perovskite YVO3 (Pnma, No. 62) by r²SCAN+U → cell volume per atom 11.3 A^3/atom [experimental value: volume 11.14 Å³/atom (diffraction)]